Formula, Symmetry, Case, Theory, Remark, Electrical resistivity at 300 K [μΩ·cm], experiment
MgHfIrZn, No. 216, in the MgTiIrZn lattice, PBEsol, -, 26, -
YPdRhGe2, I-4m2, -, PBEsol, -, 40, -
Ti4CSb2P, No. 164, -, r²SCAN, doubtful, 71, -
Ca2IrZn6, P-3m1, -, PBEsol, -, 19, -
MoSi, No. 129, -, PBEsol, -, 17, -
Zr2InN, No. 160, -, PBEsol, -, 30, -
LuRu2Ga2B, No. 123, -, r²SCAN, -, 29, -
bcc molybdenum, -, "(111) plane strained biaxially by +1.6%, remaining dimensions unchanged", r²SCAN, -, 6, "unstrained Mo (Im-3m): resistivity = 5.3 μΩ cm (295 K, bulk pure metal)"
Ti3Ir2NiZn3, P-62m, on the lattice of Ti3Ir2NiAl3, r²SCAN, -, 115, -
Sc6Al2NO, No. 225, -, r²SCAN, -, 28, -
LaRh2Zn4, No. 139, in the LaRh2Cu4 lattice, PBEsol, -, 26, -
molybdenum tetraboride, No. 194, -, PBEsol, -, 9, -
Mo3Nb3Pt2, No. 155, -, r²SCAN, doubtful, 184, -
SrZn2Ge2, No. 12, -, PBEsol, doubtful, 49, "SrZn2Ge2 (I4/mmm): resistivity = 53.6 μΩ cm (single crystal, in the basal plane, 295 K, four-probe)"
NiCo2SiGe, No. 187, P = 12 GPa, r²SCAN, -, 14, -
RuPdSi2, No. 123, -, PBEsol, -, 26, -